Computed values

trigonal Ga2TeSe (space group No. 156), at 4 GPa; DFT-LDA (remark: doubtful: the gap is so narrow that the bands may be crossed or inverted); computed smallest direct gap: 0.185 eV [measured: GaTe0.5Se0.5 (alloy, monoclinic, C2/m): band gap 1.8 eV (nanostructure, photoluminescence)]
AlCuTe2, freestanding sheet, uniaxially strained in-plane by +6%, normal to a shortest lattice vector; HSEsol; computed smallest direct gap: 1.331 eV
orthorhombic GeSi2O6 (space group No. 21); PBE0@PBE; computed smallest direct gap: 7.375 eV
monoclinic Mo2WS6 (space group No. 8), +1.5% [010] uniaxial strain, lateral dimensions fixed; PBE+D3(BJ); computed smallest direct gap: 1.224 eV
WSSe, freestanding sheet, +1% equibiaxial in-plane strain; GFN1-xTB (tight binding); computed smallest direct gap: 1.968 eV
hexagonal GaInO3 (space group No. 194); PBE0; computed smallest direct gap: 3.861 eV [measured: GaInO3 (β-Ga2O3 type, C2/m): band gap 3.3 eV (approximate)]
tetragonal ZrSnSe4 (space group No. 82), cell parameters taken from SnGeSe4; RPBE; computed smallest direct gap: 1.450 eV
rhombohedral CuLiCl2 (space group No. 166); hybrid DFT (HSE06); computed smallest direct gap: 4.155 eV
tetragonal GaLaSrO4 (space group No. 107), +1.5% biaxial strain parallel to (110); WC; computed smallest direct gap: 3.382 eV
K5AuAs2 (space group P63/mmc), +1.6% biaxial strain in the (10-10) plane, other dimensions held; HSE06@PBE; computed smallest direct gap: 0.937 eV
monoclinic Al4P3As (space group No. 8); DFT (PBEsol); computed smallest direct gap: 1.590 eV
cubic Cd2KRbF6 (space group No. 225); HSE06@PBE; computed smallest direct gap: 5.035 eV